Simulation summary

r²SCAN run on Ir4MgZnTi2 (No. 139) finished: mass density = 13.78 g/cm3, average nearest-neighbor distance = 2.654 Å, a = 6.042 Å, cell parameter along the c axis = 6.299 Å, average distance from the Ti site to its 8 nearest neighbors = 2.654 Å
HSE06 run on Ag (Fm-3m) finished: mean atomic volume = 17.7 Å³/atom [experiment: volume = 17.05 Å³/atom (293 K, diffraction)]
HSE06 run on Ag2HgSnSe4 (Pmn21), -1% uniaxial strain along [001] finished: theoretical Eg^dir = 0.467 eV
HSE06 run on Ga6AlPSb6 (No. 44), (001) biaxial strain, ε = -2% (remark: doubtful) finished: conduction-band effective mass = 0.15 m₀
r²SCAN run on Cu3Sc3SiSe8 (P-4) finished: mean atomic volume = 24.7 Å³/atom
PBEsol run on Sc2Zr3Co2 (C2/m) finished: heat of formation = -0.24 eV per atom
HSE06+D3(BJ) run on C6H11F6N2P (No. 14), under an applied pressure of 2 GPa (remark: without LO-TO splitting) finished: ω_max(Γ) = 3359 cm^-1
PBEsol run on Mg2HfTiN4 (No. 2), P-1-type ordering (remark: doubtful: the cells may differ in a second way, such as a distortion that only some of them made, so their differences needn't come from the stated change) finished: mh* (harmonic average over directions) = 0.428 m₀, relative energy vs. P2/m ordering = -3.697 meV atom⁻¹
PET-OMAD-S+D3(BJ) (machine-learned potential) run on SbSeCl (No. 5) finished: relative energy vs. P21/m ordering = 81.14 meV atom⁻¹
r²SCAN+rVV10 run on WSn2S6 (No. 12) finished: average distance from the Sn site to its 6 nearest neighbors = 2.577 Å
PBEsol+SOC run on ThSi2-type BaGe2 finished: mean atomic volume = 27.3 Å³/atom [experiment: volume = 27.93 Å³/atom (diffraction)]
B1WC run on Cd2Zn2Se3Te (No. 5), (001) biaxial strain, ε = +0.5% finished: theoretical energy band gap = 1.54 eV
PET-OMat-S (machine-learned potential) run on Nb3TiC2N2 (No. 156) (remark: without LO-TO splitting) finished: ω_max(Γ) = 706 cm^-1
r²SCAN+D3(BJ) run on TiPtSe2Te2 (No. 156) finished: heat of formation = -0.72 eV per atom
MACE-MPA-0 (machine-learned potential) run on ScPdLiAl (No. 216), using the ScNiLiAl cell parameters finished: bulk modulus K = 124 GPa
r²SCAN+D3(BJ) run on Mg2Cd3Se3Te2 (No. 160) finished: conduction-band effective mass = 0.13 m₀
r²SCAN run on Fe2ZnSn4 (No. 166) (remark: not the ground state) finished: magnetic moment = 0.62 Bohr magnetons per atom
r²SCAN+D3(BJ) run on C28H18N2O2 (No. 14) finished: longest H bond length in the first coordination shell = 1.083 Å
PBEsol run on KRbSn2O3 (No. 166) finished: mean atomic volume = 21.9 Å³/atom
MS1 run on Fe2CoSn (No. 216) finished: magnetic moment = 1.33 Bohr magnetons per atom
r²SCAN run on inverse trirutile WV2O6, +0.75% [100] uniaxial strain finished: theoretical energy band gap = 0.00 eV
HSE12 run on CdAlAsTe (No. 160) finished: theoretical energy band gap = 1.39 eV
PBEsol run on GeHfO3 (No. 160) finished: static relative permittivity = 15.2
HSE06 run on BaAl2GeO6 (No. 148) finished: theoretical energy band gap = 5.64 eV
MACE-MPA-0 (machine-learned potential) run on TaFeAgO6 (P312) finished: elastic constant C44 = 11.89 GPa, ν_VRH = 0.429, isotropic aggregate VP = 4.167 km s⁻¹, shear sound speed (polycrystalline) = 1.471 km s⁻¹, θD from the mean sound velocity = 216.8 K
r²SCAN run on BaIr2BAs (No. 107) finished: mean atomic volume = 19.5 Å³/atom
HSE12s+SOC run on La2Ru2GaSi (P4mm) finished: DOS within ~0.2 eV of EF = 0.728 states/eV per atom
r²SCAN run on AgAuSnO2 (No. 15) finished: bulk modulus K = 63 GPa
r²SCAN run on K3TaSeTe3 (No. 160), +0.5% [0001] uniaxial strain finished: conduction-band effective mass = 0.99 m₀
r²SCAN run on Lu3HfN4 (No. 65) finished: DOS within ~0.2 eV of EF = 0.125 states/eV per atom
LDA run on TaRuCoGa (F-43m), +2% biaxial strain in the (111) plane finished: magnetic moment = 0.19 Bohr magnetons per atom
PBEsol run on Ti2FeGa (No. 216), using the Mn2FeGa cell parameters (remark: doubtful) finished: magnetic moment = 0.00 Bohr magnetons per atom